{"compound": "cubic Cd3Zn", "space_group": "Pm-3m", "method": "DFT (PBEsol)", "mean density of states in a window of roughly ±0.2 eV centred on EF [states/eV per atom]": 0.342}
{"compound": "rhombohedral InGaS2", "space_group": "R3m", "system": "+2% isotropic strain within the (0001) plane", "method": "DFT-LDA", "cell volume per atom [Å3/atom]": 23.2}
{"compound": "orthorhombic FeCo3", "space_group": "Cmmm", "system": "uniaxial strain ε = +2.25% along [001]", "method": "EAM (force field)", "total energy per atom referenced to zero strain [meV per atom]": 1.613, "axial stress under uniaxial loading (tensile positive) [GPa]": 1.810}
{"compound": "Cu3Au-type VPt3", "method": "AM05", "net spin moment [Bohr magnetons per atom]": 0.31, "experiment": "saturation moment per atom 0.0253 μB (Cu3Au type, atomically ordered)"}
{"compound": "TiF3", "space_group": "Pm-3m", "method": "DFT (PBEsol)", "cell volume per atom [Å3/atom]": 14.8, "experiment": "TiF3 (R-3c): volume 14.53 Å³/atom (diffraction)"}
{"compound": "rhombohedral ScCdInO4", "space_group": "R3m", "method": "DFT-LDA", "E_form [eV atom⁻¹]": -2.39}
{"compound": "cubic SrTiO3", "space_group": "Pm-3m", "system": "-1.5% uniaxial strain along [001], other dimensions held", "method": "DFT (PBEsol)", "lowest Γ-point phonon frequency excluding acoustic modes (imaginary reported as negative) [cm⁻¹]": -75.04, "average electronic part of the relative permittivity": 6.331, "experiment": "unstrained SrTiO3 (cubic perovskite, Pm-3m): electronic permittivity 5.1 (single crystal, ellipsometry)"}
{"compound": "MgCdZn2S4", "space_group": "P3m1", "system": "-0.75% uniaxial strain along [11-20]", "method": "PBE+D3(BJ)+U", "cell volume per atom [Å3/atom]": 21.0}
{"compound": "cubic perovskite BiAlO3", "space_group": "Pm-3m", "method": "DFT (PBE)", "computed VBM–CBM gap [eV]": 1.60}
{"compound": "NbMnCoGa", "space_group": "F-43m", "method": "SevenNet-l3i5 (machine-learned potential)", "lowest Γ-point phonon frequency excluding acoustic modes (imaginary reported as negative) [cm⁻¹]": 40.64}
{"compound": "tetragonal Fe2Pt2Ni3", "space_group": "I4/mmm", "method": "MACE-MPA-0 (machine-learned potential)", "lowest Γ-point phonon frequency excluding acoustic modes (imaginary reported as negative) [cm⁻¹]": 57.65}
{"compound": "tetragonal Pb3Sn2Se2Te3", "space_group": "I4mm", "system": "under uniaxial strain of +3% in the [110] direction, other dimensions fixed", "method": "DFT (PBEsol)", "average electron effective mass [m_0]": 0.50}
{"compound": "cubic CsRbW4S12", "space_group": "F-43m", "method": "DFT (PBEsol)", "mean density of states in a window of roughly ±0.4 eV centred on EF [states/eV per atom]": 0.478}
{"compound": "monoclinic Sn2GeSiO8", "space_group": "Pm", "system": "+1.5% isotropic strain within the (001) plane", "method": "SevenNet-l3i5 (machine-learned potential)", "total energy per atom referenced to zero strain [meV per atom]": 4.510, "mean in-plane normal stress in the tension-positive convention [GPa]": 4.486}
{"compound": "orthorhombic Sn5SSe2Te2", "space_group": "Imm2", "system": "+3% isotropic strain within the (100) plane", "method": "DFT (PBE)", "cell volume per atom [Å3/atom]": 31.6}
{"compound": "monoclinic MgZnW2O8", "space_group": "P2", "system": "+2% isotropic strain within the (001) plane", "method": "PET-OMAD-S (machine-learned potential)", "total energy per atom referenced to zero strain [meV per atom]": 5.934, "mean in-plane normal stress in the tension-positive convention [GPa]": 4.169}
{"compound": "ilmenite-type manganese metagermanate", "method": "PBE+U", "maximum local spin moment [μB]": 4.562, "experiment": "ordered moment 4.6 μB (for Mn, at 4.2 K, by neutron diffraction, on a powder)"}
{"compound": "ReMoO6", "system": "two-dimensional crystal", "method": "DFT-LDA", "remark": "doubtful", "work function Φ [eV]": 6.32}
{"compound": "orthorhombic Ca2BiNbO6", "space_group": "Amm2", "method": "r2SCAN+rVV10", "average electron effective mass [m_0]": 0.79}
{"compound": "hexagonal BiPd", "space_group": "P63/mmc", "method": "DFT (PBEsol)", "mean density of states in a window of roughly ±0.2 eV centred on EF [states/eV per atom]": 0.489, "Fermi-surface average of vF [10⁵ m/s]": 8.254}
{"compound": "MnCuP", "space_group": "Pnma", "method": "DFT-LDA", "computed VBM–CBM gap [eV]": 0.00}
{"compound": "tetragonal Ru7Co", "space_group": "P4/mmm", "system": "uniaxial strain ε = +1.6% along [001]", "method": "DFT (PBEsol)", "mean density of states in a window of roughly ±0.2 eV centred on EF [states/eV per atom]": 1.128, "total energy per atom referenced to zero strain [meV per atom]": 3.861, "axial stress under uniaxial loading (tensile positive) [GPa]": 6.025}
{"compound": "cubic AgInCr4Se8", "space_group": "F-43m", "system": "-2.25% isotropic strain within the (111) plane", "method": "DFT (PBE)", "net spin moment [Bohr magnetons per atom]": 0.86}
{"compound": "2H-CuGaO2", "space_group": "P63/mmc", "system": "+3% biaxial strain in the (0001) plane, other dimensions held", "method": "r2SCAN+D3(BJ)", "computed VBM–CBM gap [eV]": 1.12, "experiment": "unstrained CuGaO2 (phase not stated): optical gap 3.6 eV (direct absorption edge, at F and L points)"}
{"compound": "trigonal Al3NSb2", "space_group": "P3m1", "method": "DFT (PBE)", "cell volume per atom [Å3/atom]": 23.0}
{"compound": "hexagonal Cu2InAlO4", "space_group": "P-6m2", "system": "2 GPa", "method": "DFT (PBEsol)", "computed VBM–CBM gap [eV]": 0.52}
{"compound": "CuIn2GeO6", "space_group": "P-6m2", "method": "DFT-LDA", "remark": "doubtful", "mean density of states in a window of roughly ±0.2 eV centred on EF [states/eV per atom]": 0.140, "spin polarisation near the Fermi level [%]": 24.11}
{"compound": "Cd3STe2", "space_group": "P-3m1", "method": "DFT (PBE)", "mean density of states in a window of roughly ±0.2 eV centred on EF [states/eV per atom]": 0.297}
{"compound": "hexagonal InB2As3", "space_group": "P-6m2", "method": "PBE+D3(BJ)", "mean density of states in a window of roughly ±0.4 eV centred on EF [states/eV per atom]": 0.298}
{"compound": "cubic LaGa3", "space_group": "Pm-3m", "method": "DFT (PBEsol)", "Fermi-surface average of vF [10⁵ m/s]": 5.841, "shear modulus (VRH average) [GPa]": 40.56, "Young's modulus E in the Hill approximation [GPa]": 101.7, "c11 [GPa]": 121.2, "c12 [GPa]": 42.33, "c44 [GPa]": 41.33}
{"compound": "trigonal Zn2SeTe", "space_group": "P3m1", "system": "shear strain of +1.5% between the [11-20] and [1-100] directions", "method": "HSE06@PBE", "computed minimum direct band gap [eV]": 1.171, "experiment": "unstrained ZnSe0.5Te0.5 (alloy, F-43m): band gap 2.12 eV"}
{"compound": "Hf3ZrO8", "space_group": "P-4m2", "system": "+2.4% biaxial strain in the (001) plane, other dimensions held", "method": "DFT (PBE)", "total energy per atom referenced to zero strain [meV per atom]": 21.85, "mean in-plane normal stress in the tension-positive convention [GPa]": 12.67}